With r2SCAN, we obtain for CaPr2ErZn2 in P4/mmm (remark: 4f moments left out; the magnetic order is undecided) a net moment of 0.00 μB per atom.

With HSE06, we obtain for PdPt2Se3 in Pccm a volume of 19.7 Å³ per atom.

Calculations on Ti7GaC8 in Fm-3m with r2SCAN yield a net moment of 0.00 μB per atom.

Calculations on rubidium niobate (RbNbO3) in Cmcm with r2SCANh, of the electrons alone, at long wavelengths yield a birefringence of 0.282 and a refractive index of 1.721.

With r2SCAN+U, we obtain for ZrTiV2O6 in R3 an energy of formation of -3.00 eV per atom.

Calculations on a (101)-oriented surface of TlGeTe2 in I4/mcm with r2SCAN+rVV10 (remark: perhaps lowered by a distortion) yield a surface energy of 0.34 J/m².

With r2SCANh, we obtain for baddeleyite-type titanium(IV) oxide a volume of 9.6 Å³ per atom. Experiment gives TiO2 (P21/c) a volume of 8.68 Å³/atom (diffraction).

With PBEsol, we obtain for hafnium tetraboride (HfB4) in P4/mbm a calculated band gap of 0.00 eV.

With derived from displacements and Berry phases for the dielectric response (r2SCAN+U), we obtain for Na2CuTiO4 in C2/c a lowest polar vibration of 125 cm⁻¹.

Calculations on Ga8Sn3Te17 in P4 with r2SCAN+rVV10 yield a net moment of 0.00 μB per atom.

With r2SCAN, we obtain for elpasolite-type K2LiFeF6 a shear modulus of 31 GPa and a Young's modulus of 78 GPa.

Calculations on CaLaAlSi2 in Pnma with PBEsol yield a volume of 21.9 Å³ per atom.

Calculations on TbPdSn in Pnma with r2SCAN yield a shear modulus of 41 GPa and a Young's modulus of 108 GPa.

Calculations on Ba3Au4Ga4 in Immm with Eliashberg theory (on r2SCAN's linear response, with PBEsol's spin-orbit correction) yield a Sommerfeld coefficient γ in r2SCAN, with any correction for spin-orbit coupling of 28.49 mJ/(mol K²), a superconducting temperature by anisotropic Eliashberg theory in r2SCAN, with any correction for spin-orbit coupling of 2.7 K, an electron-phonon coupling λ of 0.79, a superconducting temperature by isotropic Eliashberg theory of 2.3 K, a spread of the superconducting gap over the Fermi surface in r2SCAN, with any correction for spin-orbit coupling of 48 % and a London penetration depth without defects in r2SCAN, with any correction for spin-orbit coupling of 82 nm.

With r2SCAN, we obtain for Ag4CdSn in Amm2 an energy of formation of 0.00 eV per atom.

With r2SCAN, we obtain for VOs3BeB7 in P63mc a resistivity at 300 K of 16.9 μΩ cm.

Calculations on Ta3B4 in Immm with isotropic Eliashberg theory in r2SCAN yield a superconducting temperature by isotropic Eliashberg theory of 0.3 K.

Calculations on MgGaON in Pca21 with r2SCAN yield an energy of formation of -1.68 eV per atom.

Calculations on ordered GeSe0.5S0.5 in Pmc21 (temperature: 300) with r2SCAN+rVV10 yield a lattice thermal conductivity along c at 300 K by the Boltzmann equation in r2SCAN of 1.59 W/(m K).

Calculations on a (10-12)-oriented surface of Zr2CN in P63/mmc with r2SCAN yield a surface energy of 2.11 J/m².

Calculations on Ge5Se6 in C2/m with r2SCAN yield a volume of 22.8 Å³ per atom.

With r2SCAN+rVV10, we obtain for CsTlGe2Te4 in P21/c a bulk modulus of 16 GPa.

With HSE06, we obtain for BeCP2 in I-42d an energy of formation of 0.01 eV per atom.

Calculations on hafnium dinitride (HfN2) in Pa-3 with r2SCAN yield a volume of 11.1 Å³ per atom.